Simulation summary

With r2SCAN, we obtain for cubic PdAsS (space group P2_13, cubic) a volume of 17.9 Å³ per atom. As measured, it has a volume of 17.56 Å³/atom (diffraction).
Calculations on the (111) surface of Ag3Au2Sn (space group Fddd) with PBEsol yield a work function of 4.51 eV.